Computed values

Calculations on the Mg-Au compound MgAu [Pm3̄m, #221] (on the lattice of LiAu) with PW91 yield a density of states within about 0.2 eV of the Fermi level of 0.243 states/eV per atom.

With GGA-PBE, we obtain for NaMnP [P4/nmm] a density of states within about 0.2 eV of the Fermi level of 0.552 states/eV per atom, a spin polarisation near the Fermi level of -30.32 % and a largest spin moment on one atom of 1.527 μB. In experiments on NaMnP (P4/nmm), the ordered moment is 3.65 μB (PbFCl type, for Mn, extrapolated to 0 K).

With DFT-LDA, we obtain for the Ru-Cu-Al compound Ru₄CuAl₅ [P6̄m2, #187] (on the lattice of Ag4CuAl5) a density of states within about 0.2 eV of the Fermi level of 0.696 states/eV per atom.

With GGA-PBEsol, we obtain for the Sc-Pt compound ScPt₃ [Pm3̄m, #221] (on the lattice of YPt3) a density of states within about 0.2 eV of the Fermi level of 0.753 states/eV per atom, a mean Fermi velocity of 3.633 10⁵ m/s, a Drude plasma energy (mean over directions) of 4.622 eV and a resistivity times mean free path, ρλ (mean over directions) of 10.32 10⁻¹⁶ Ω m².

With GGA-PBEsol, we obtain for an isolated sheet of SnW₂S₃Se₃ a density of states within about 0.2 eV of the Fermi level of 0.516 states/eV per atom.

Calculations on SiSn [R3m, #160] with GGA-PBEsol yield a density of states within about 0.2 eV of the Fermi level of 0.135 states/eV per atom.

Calculations on the Ti-Nb-Cu compound TiNbCu₄ [F4̄3m, #216] with GGA-PBEsol (remark: doubtful) yield a density of states within about 0.2 eV of the Fermi level of 1.120 states/eV per atom and a largest spin moment on one atom of 0.914 μB.

Calculations on the Ag-Cu-In compound Ag₂CuIn [Pmm2, #25] with GGA-PBE yield a density of states within about 0.2 eV of the Fermi level of 0.323 states/eV per atom.

Calculations on the Ru-Ir-Co compound RuIr₄Co₃ [P2, #3] with GGA-PBE yield a density of states within about 0.2 eV of the Fermi level of 1.373 states/eV per atom, a spin polarisation near the Fermi level of -1.05 % and a largest spin moment on one atom of 1.452 μB.

With WC, we obtain for α-Sn a density of states within about 0.2 eV of the Fermi level of 0.078 states/eV per atom.

With GGA-PBE, we obtain for the gold tin antimonide AuSn₂Sb₂ [Aea2, #41] (-2% biaxial strain in the (001) plane) (remark: doubtful) a density of states within about 0.2 eV of the Fermi level of 0.459 states/eV per atom.

With r²SCAN+rVV10, we obtain for ReSTe [R3m, #160] (+2% biaxial strain in the (0001) plane) a density of states within about 0.2 eV of the Fermi level of 0.874 states/eV per atom and a mean Fermi velocity of 2.589 10⁵ m/s.

With revTPSS, we obtain for NiAs-type NiTe [P63/mmc] a density of states within about 0.2 eV of the Fermi level of 0.629 states/eV per atom and a mean Fermi velocity of 4.765 10⁵ m/s.

With GGA-PBEsol, we obtain for the gadolinium ruthenium germanide GdRu₂Ge₂ [I4/mmm, #139] a density of states within about 0.2 eV of the Fermi level of 0.582 states/eV per atom and a largest spin moment on one atom of 6.802 μB.

With GGA-PBEsol, we obtain for the Co-Ni-Cu compound CoNi₄Cu₅ [P6̄m2, #187] (remark: doubtful) a density of states within about 0.2 eV of the Fermi level of 1.146 states/eV per atom.

With rSCAN, we obtain for the silver copper germanide AgCu₂Ge [F4̄3m, #216] (at 6 GPa) a density of states within about 0.2 eV of the Fermi level of 0.214 states/eV per atom and a mean Fermi velocity of 10.92 10⁵ m/s.

With GGA-PBEsol, we obtain for TaMo2WAs6 [Cm] a density of states within about 0.2 eV of the Fermi level of 0.455 states/eV per atom.

Calculations on the magnesium cadmium copper oxide MgCdCu₂O₄ [Pm, #6] with r²SCAN+rVV10 yield a density of states within about 0.2 eV of the Fermi level of 0.329 states/eV per atom, a spin polarisation near the Fermi level of -99.78 % and a largest spin moment on one atom of 0.673 μB.

Calculations on the cobalt tin oxide CoSnO₃ [R3̄, #148] with GGA-PBEsol (remark: not the ground state; doubtful) yield a density of states within about 0.2 eV of the Fermi level of 0.403 states/eV per atom.

Calculations on cubic perovskite SrNbO3 [Pm-3m] (-0.5% uniaxial strain along [110]) with WC (remark: doubtful) yield a density of states within about 0.2 eV of the Fermi level of 0.247 states/eV per atom.

Calculations on the Fe-Co compound FeCo₃ [Cmmm, #65] (+2.25% uniaxial strain along [001], other dimensions held) with GGA-PBEsol yield a density of states within about 0.2 eV of the Fermi level of 1.056 states/eV per atom, a mean Fermi velocity of 2.971 10⁵ m/s, a spin polarisation near the Fermi level of -63.29 %, a largest spin moment on one atom of 2.484 μB, an energy relative to the unstrained cell of 5.822 meV/atom and a uniaxial stress, positive in tension of 8.137 GPa.

Calculations on the indium lithium oxide InLiO [P4/mmm, #123] with r²SCAN+rVV10 yield a density of states within about 0.2 eV of the Fermi level of 0.123 states/eV per atom.

With vdW-DF-cx, we obtain for NbWSTe3 [P3m1] a density of states within about 0.2 eV of the Fermi level of 0.742 states/eV per atom.

With GGA-PBE, we obtain for the Nb-Cd compound NbCd₃ [Pm3̄m, #221] a density of states within about 0.2 eV of the Fermi level of 0.448 states/eV per atom, a mean Fermi velocity of 4.593 10⁵ m/s, a shear modulus (Hill average) of 47.85 GPa, a Young's modulus (Hill average) of 122.9 GPa, an elastic constant C11 of 138.4 GPa and an elastic constant C12 of 73.32 GPa.

Calculations on the Cu-In compound CuIn [R3̄m, #166] (on the lattice of AuIn) with r²SCAN+rVV10 (remark: doubtful: it relaxed to a cell whose proportions differ from the given one's by over 8%) yield a density of states within about 0.2 eV of the Fermi level of 0.410 states/eV per atom and a mean Fermi velocity of 12.59 10⁵ m/s.

Calculations on the titanium nickel silicide Ti₂NiSi [I4̄m2, #119] (on the lattice of Mn2NiSi) with revPBE yield a density of states within about 0.2 eV of the Fermi level of 0.685 states/eV per atom, a mean Fermi velocity of 2.334 10⁵ m/s and a largest spin moment on one atom of 0.000 μB.

With GGA-PBE, we obtain for rock-salt ZnS [Fm-3m] (remark: doubtful) a density of states within about 0.2 eV of the Fermi level of 0.115 states/eV per atom.

Calculations on a sheet of TaWSe4 (+2% uniaxial strain in its plane, at right angles to a shortest lattice vector) with GGA-PBEsol yield a density of states within about 0.2 eV of the Fermi level of 0.527 states/eV per atom.

Calculations on rock-salt GdN (at 4 GPa) with GGA-PBE yield a density of states within about 0.2 eV of the Fermi level of 0.050 states/eV per atom, a spin polarisation near the Fermi level of 78.54 % and a largest spin moment on one atom of 7.123 μB. In the lab, GdN (Fm-3m) shows an ordered moment of 7 μB (film, 79.4 nm, for Gd, SQUID saturation magnetisation).

With r²SCAN, we obtain for Re₂SSe₃ [Cm, #8] a density of states within about 0.2 eV of the Fermi level of 0.351 states/eV per atom.

Calculations on the Mo-Ru-Al compound MoRu₂Al [Fm3̄m, #225] (on the lattice of TaRu2Al) with PW91 yield a density of states within about 0.2 eV of the Fermi level of 1.032 states/eV per atom and a mean Fermi velocity of 2.260 10⁵ m/s.

Calculations on the Pt-Cu-Sn compound PtCuSn₂ [P3̄m1, #164] (+2% biaxial strain in the (0001) plane) with WC yield a density of states within about 0.2 eV of the Fermi level of 0.417 states/eV per atom, a mean Fermi velocity of 8.654 10⁵ m/s, an energy relative to the unstrained cell of 8.152 meV/atom and a mean in-plane stress, positive in tension of 3.136 GPa.